Computed values

formula & space group & system & method & remark & result & lab value \\
\hline
NaGdTiO4 & Pbcm & - & derived from Berry phases for the Born charges (r²SCAN+U) & - & maximum principal value of the titanium Born effective charge tensor 5.44 e & - \\
LiMnCl3 & R-3 & - & r²SCAN+U+rVV10 & - & net magnetic moment μ 0.00 Bohr magnetons per atom & - \\
ordered BeTe0.6Se0.4 & C2 & - & r²SCAN with independent particles and HSE06's gap, at long wavelengths & - & Δn(ω→0) in the IPA 0.002; long-wavelength refractive index (IPA) 2.53 & - \\
BaCu2GeSe4 & P3121 & - & r²SCAN+rVV10 & - & calculated energy band gap 0.86 eV & optical gap 1.91 eV (at an unstated temperature) \\
D019 Ti3In & - & - & r2SCAN meta-GGA & - & shear modulus μ 49 GPa; E-modulus 130 GPa & - \\
CuFeO3 & R-3 & - & Meep, on r²SCAN+U with the gap of HSE06 & - & wire grid polarizer contrast ratio at 193 nm 14.3 dB; optical transmission through the wire-grid polarizer (WGP) at 193 nm 25 % & - \\
In4SnTe7 & Pc & - & r²SCAN+rVV10 & - & atomic volume 38.4 Å3/atom & - \\
WMo2NiB3 & Cmcm & gap: HSE06 & Meep, on r²SCAN & - & mask-induced best-focus difference between two pitches 6.2 nm; image contrast of the mask's dense lines 94.8 % & - \\
Sr2PrSbO6 & Fm-3m & - & HSE06 hybrid DFT & 4f levels left out & calculated energy band gap 5.06 eV & - \\
ordered Hg0.25Cd0.75 & P6_3/mmc & - & r²SCAN, from the optical spectrum & - & Drude plasma frequency 7.57 eV & - \\
ordered In0.5Al0.5S & P3m1 & gap: HSE06, wavelength: 589, thickness: 500 & HSE06 (with r²SCAN's spin-orbit coupling added) & - & calculated Eg (with SOC) 1.36 eV; calculated difference between the minimum direct and fundamental band gaps including spin–orbit coupling 0.26 eV & - \\
NaBiGeTe3 & P3m1 & - & r²SCAN+rVV10 & - & κph,a (300 K, r2SCAN BTE) 1.00 W m⁻¹ K⁻¹; κ_lat,b (300 K, BTE, r2SCAN) 1.00 W m⁻¹ K⁻¹; κph ∥ c (300 K, BTE, r2SCAN) 0.49 W m⁻¹ K⁻¹; phonon mean-free-path at a normalised accumulated thermal conductivity of 0.5 at 300 K (Peierls–Boltzmann equation, r²SCAN) 8.1 nm; isotropic average of the lattice thermal conductivity tensor at 300 K without isotopic disorder (phonon Boltzmann equation, r2SCAN meta-GGA) 0.83 W m⁻¹ K⁻¹; relative weight of four-phonon processes in the scattering of heat-conducting phonons at 300 K (r2SCAN Boltzmann transport) 11.4 % & - \\
Li3Ni4CoO8 & C2/m & - & r2SCAN meta-GGA & - & spectral bandwidth of optical hyperbolicity 0.00 eV; C*ab 5; L* colour parameter 55; CIELAB a* -3; CIELAB yellow-blue coordinate b* -4; solar absorptivity of a planar surface 76 % & - \\
CuInSeS & Cc & - & r2SCAN meta-GGA & - & calculated minimum vertical gap between the valence and conduction bands 0.25 eV & CuInSeS (alloy, I-42d): band gap 1.2 eV \\
NaAsS2 & P2_1/c & - & perturbation theory for the dielectric response (r²SCAN) & - & clamped-ion dielectric constant ε∞ for polaron modeling 5.70 & - \\
MgBe2Se3 & Cmc2_1 & temperature: 300, grain: 20 & r2SCAN meta-GGA & - & κph ∥ c (300 K, BTE, r2SCAN) 21.73 W m⁻¹ K⁻¹ & - \\
(110)-oriented Sc3Zn2Al surface & Cmmm & - & DFT (PBEsol) & - & electron work function 3.64 eV & - \\
β-Cu3Sb & - & - & r²SCAN, from the Fermi surface & - & ⟨ωp⟩ 4.79 eV & - \\
AlB2-type HfB2 & - & - & r2SCAN meta-GGA & - & net magnetic moment μ 0.00 Bohr magnetons per atom & - \\
Sr3Se2S & Cc & - & r²SCAN+rVV10 & - & lattice thermal conductivity along the most conductive direction at 300 K (BTE, r2SCAN) 2.54 W m⁻¹ K⁻¹ & - \\
Sc3Mg8 & R-3m & - & r²SCAN+rVV10 & - & spectral bandwidth of optical hyperbolicity 0.00 eV; C*ab 2; L* colour parameter 83; CIELAB a* 0.00; CIELAB yellow-blue coordinate b* 2; smallest principal value of ħω_p 2.96 eV & - \\
Mg6NiO8 & Fm-3m & - & r²SCAN+U & - & r2SCAN+U phonon thermal conductivity in the a direction at 300 K from Boltzmann transport theory 20.51 W m⁻¹ K⁻¹; r2SCAN+U phonon thermal conductivity in the b direction at 300 K from the Boltzmann transport equation 20.51 W m⁻¹ K⁻¹; κL along c at 300 K (r2SCAN+U, phonon BTE) 20.51 W m⁻¹ K⁻¹; r2SCAN+U Boltzmann-transport lattice thermal conductivity κl along the highest-κ direction at 300 K 20.51 W m⁻¹ K⁻¹; thermal-conductivity-weighted median phonon mean free path Λ50 at 300 K (Boltzmann transport, r2SCAN with Hubbard U) 49.1 nm; κl,avg (300 K, isotopically pure, BTE, r²SCAN+U) 21.39 W m⁻¹ K⁻¹ & - \\
L10 MnGa & P4/mmm & - & r²SCAN+rVV10 & - & shear modulus μ 70 GPa; E-modulus 173 GPa & - \\
NaMgVO4 & Pnma & - & r²SCAN+U & without LO-TO splitting & highest Γ-point phonon frequency 953 cm⁻¹ & - \\